rhombohedral ordered Ba₀.₅Ca₀.₅F₂ [R3̄m], biaxially strained by +1.5% in the (112̄0) plane, cell otherwise fixed by PBE (remark: doubtful) → hole mass (harmonic mean over directions) 3.748 m_e
tetragonal calcium titanate [I4/mcm], biaxial ε_∥ = +2%, (001) plane by PBE → volume 11.8 Å³ per atom; vs expt.: unstrained CaTiO3 (I4/mcm): volume 11.76 Å³/atom (298 K, diffraction)
KNaCl2 [P-3m1], +1.5% biaxial strain in the (0001) plane, other dimensions held by PBE → mean distance to the nearest neighbour 2.997 Å, shortest distance from K to its first shell of neighbours 3.167 Å, longest distance from K to its first shell of neighbours 3.167 Å
orthorhombic ordered Mg₀.₂₅Zn₀.₇₅O [Pmm2], uniaxial [100] strain of +0.8% by PBE (remark: doubtful) → hole mass (harmonic mean over directions) 0.601 m_e
tetragonal ordered Hf₀.₅Zr₀.₅S₂ [I4̄m2] by PBEsol → bulk modulus 58 GPa
double perovskite Cs2AgInF6 [Fm-3m] by PBE0 → computed smallest direct gap 4.765 eV
trigonal Bi₃Ni₄Sb [P3̄m1], P3̄m1 ordering, 25% unlike pairs by MACE-MPA-0 (machine-learned potential) → volume 19.4 Å³ per atom
tetragonal NiPt₂Fe [P4/mmm], uniaxial [001] strain of -2% by SevenNet-0 (machine-learned potential) → energy relative to the unstrained cell 1.603 meV/atom, uniaxial stress, positive in tension -1.764 GPa
trigonal VWSeTe₃ [P3m1], biaxial ε_∥ = -1.2%, (0001) plane by rev-vdW-DF2 → density of states within about 0.2 eV of the Fermi level 0.327 states/eV per atom, spin polarisation near the Fermi level -10.87 %, largest spin moment on one atom 0.786 μB, energy relative to the unstrained cell 3.436 meV/atom, mean in-plane stress, positive in tension -1.805 GPa
trigonal Zn₆P₃BrCl₂ [P31m] by r2SCAN+D3(BJ) → formation energy -0.55 eV per atom
trigonal In₃Ni₂ [P3̄m1], biaxial ε_∥ = +1%, (112̄0) plane by MACE-MPA-0 (machine-learned potential) → energy relative to the unstrained cell 1.812 meV/atom, mean in-plane stress, positive in tension 1.556 GPa
Pd6GeBi [R-3m] by MACE-MPA-0 (machine-learned potential) → volume 16.7 Å³ per atom
cubic Ni (nickel) [Im3̄m] by PET-OMat-S (machine-learned potential) (remark: doubtful: the cell is unstable against strain in DFT) → elastic constant C11 155.7 GPa, elastic constant C12 221.9 GPa, elastic constant C44 156.6 GPa
cubic CaFCl [F4̄3m], at the lattice parameters of PbFCl by LDA (remark: without LO-TO splitting) → highest zone-center phonon 200 cm⁻¹
monoclinic CuSrOS [Pm], uniaxial [100] strain of -1% by MACE-MPA-0 (machine-learned potential) → volume 18.0 Å³ per atom
monoclinic ordered Sn₀.₃₁₂₅Si₀.₆₈₇₅ [Pm] by PET-MAD-S 1.6 (machine-learned potential) → lowest optical phonon at the zone centre (negative if imaginary) 32.22 cm⁻¹